{"formula": "GeSi6C7", "sg": "No. 44", "xc": "PET-OMat-S (machine-learned potential)", "shear modulus (Hill average) [GPa]": 176.5, "Young's modulus (Hill average) [GPa]": 409.5, "Poisson's ratio (Hill average)": 0.160, "Vickers hardness (empirical estimate) [GPa]": 26.65, "longitudinal speed of sound in a polycrystal [km/s]": 11.00, "transverse speed of sound in a polycrystal [km/s]": 6.999}
{"formula": "2H-niobium disulphide", "case": "+2% uniaxial strain along [11-20], other dimensions held", "xc": "rev-vdW-DF2", "density of states within about 0.2 eV of the Fermi level [states/eV per atom]": 0.936, "energy relative to the unstrained cell [meV/atom]": 3.816, "uniaxial stress, positive in tension [GPa]": 3.400}
{"formula": "RbSbSeTe", "sg": "No. 160", "xc": "LMBJ", "calculated band gap [eV]": 1.17}
{"formula": "Rb2LiMnH6", "sg": "P-3m1", "xc": "DFT-PBEsol", "energy of formation [eV/atom]": -0.22}
{"formula": "Fe5VS8", "sg": "No. 6", "case": "at 20 GPa", "xc": "DFT-PBEsol", "volume [Å³/atom]": 12.5}
{"formula": "C7H3F2N", "sg": "No. 11", "xc": "TASK", "calculated band gap [eV]": 4.16}
{"formula": "ZrAl4GeS10", "sg": "No. 38", "case": "+0.5% biaxial strain in the (100) plane", "xc": "DFT-HSE06", "calculated band gap [eV]": 1.44}
{"formula": "SnMgSSe", "case": "sheet", "xc": "DFT-PBEsol", "remark": "doubtful", "electron affinity [eV]": 4.23}
{"formula": "AgK5O2Po", "sg": "No. 123", "xc": "HISS", "lowest optical phonon at the zone centre (negative if imaginary) [cm⁻¹]": 60.38}
{"formula": "C6H14Cl2N2O2Zn", "sg": "No. 2", "xc": "rVV10", "remark": "doubtful", "mean electron mass [m_e]": 4.45}
{"formula": "Ba2CdB2O6", "sg": "R-3m", "xc": "DFT-HSE06", "calculated smallest direct gap [eV]": 4.994}
{"formula": "AlIn5B2N8", "sg": "No. 156", "case": "at 3 GPa", "xc": "DFT-HSE06", "calculated band gap [eV]": 0.85}
{"formula": "Ag2YbLiSb2", "sg": "No. 164", "case": "-3% biaxial strain in the (0001) plane", "xc": "r²SCAN+SOC", "remark": "doubtful: the average over energy may be far from the value at the Fermi level itself, and can even change the other way", "density of states within about 0.2 eV of the Fermi level [states/eV per atom]": 1.820}
{"formula": "C11H13ClN2O", "sg": "No. 2", "xc": "r²SCAN+D4", "volume [Å³/atom]": 9.5, "experiment": "volume 9.93 Å³/atom (296 K, diffraction)"}
{"formula": "pyrite-type magnesium dioxide", "xc": "DFT-r2SCAN", "volume [Å³/atom]": 9.4}
{"formula": "CTe2 (carbon ditelluride)", "sg": "No. 72", "case": "at 6 GPa", "xc": "r²SCAN+D4", "density of states within about 0.4 eV of the Fermi level [states/eV per atom]": 0.380}